Calculated properties

r²SCAN predicts that a (231)-oriented surface of Au$_4$Ti (I4/m, No. 87) has a WF of 4.88 eV. r²SCAN gives MgZnTi2O6 (R3) a magnetic moment per atom of 0.00 μB per atom. r²SCAN gives a (10$\bar{1}$4)-oriented surface of H$_8$Mg$_3$Rb$_2$ (R$\bar{3}$m, No. 166) a surface energy γ of 0.31 J/m2. derived from AFQMC on cohesion (with the RPA's size correction) predicts that BaO$_8$P$_2$Sr$_2$ (R$\bar{3}$m, No. 166) has a correlation part of the cohesive energy of 1.99 eV/atom. r2SCAN+rVV10 predicts that Pb3CdSe4 (Pm-3m) has a calculated density of 7.95 g/cm3, a ΔE vs. competing phases of 60 meV per atom, an energy of cohesion of 3.30 eV/atom and an electronic DOS g(E$_F$) of 0.07 per eV per atom. r2SCAN+DMFT at 600 K with U = 3.2 eV, J = 0.4 eV and a fixed double counting, paramagnetic gives Al$_3$Co$_4$Fe (P4/mmm, No. 123) (u: 3.2, j: 0.4, double counting: fixed, bands: r2scan, kelvin: 600) a computed paramagnetic-phase band gap from dynamical mean-field theory of 0.0 eV, a maximum persistent local magnetic moment along one axis in the paramagnetic state (DMFT) of 1.00 Bohr magnetons and a largest DMFT instantaneous local moment m$_{inst}$ along the spin quantisation axis of 1.86 Bohr magnetons. r2SCAN+rVV10 gives scheelite-type CaF$_4$Zn a V/N of 12.4 Å^3/atom. In experiments on it, the volume is 13.00 Å³/atom (diffraction). r2SCAN+rVV10 gives AcNaS$_2$ (R$\bar{3}$m, No. 166) an E$_{form}$ of -2.10 eV/atom. r2SCAN+rVV10 gives a (100)-oriented surface of Cl$_5$Pa (C2/c, No. 15) a surface energy γ of 0.10 J/m2. r²SCAN predicts that YNiP2 (Pnma) has an E$_{form}$ of -1.08 eV/atom. r²SCAN gives a (112)-oriented surface of CaBe2Ge2-type Pd$_2$Sb$_2$Sr a WF of 4.00 eV. r2SCAN+rVV10 predicts that AgSe$_8$Sn$_4$ (R$\bar{3}$m, No. 166) has an E$_{form}$ of -0.41 eV/atom. PBEsol+DMFT at 600 K with a fixed double counting gives CoAl2 (Fd-3m) a magnetic-ion character at the poorer band edge in DMFT, set to 0 if gapless or if a wide band determines the gap of 0.00 %. r²SCAN predicts that Cr$_3$P (I$\bar{4}$, No. 82) has a largest local moment of 2.78 Bohr magnetons, a magnetization of 0.00 T, an absolute DOS spin polarization at E$_F$ of 0.00 % and an energetic preference for ferromagnetism over the lowest-lying alternative ordering of -146 meV per magnetic atom. HSE06 predicts that Cl$_2$GeI$_2$ (C2/c, No. 15) has a computed E$_g$ (direct) of 3.62 eV and a computed energy gap including spin-orbit interaction of 3.32 eV. r²SCAN predicts that Cu$_2$MgS$_4$Sn (I$\bar{4}$2m, No. 121) has a bulk modulus B$_0$ of 71 GPa.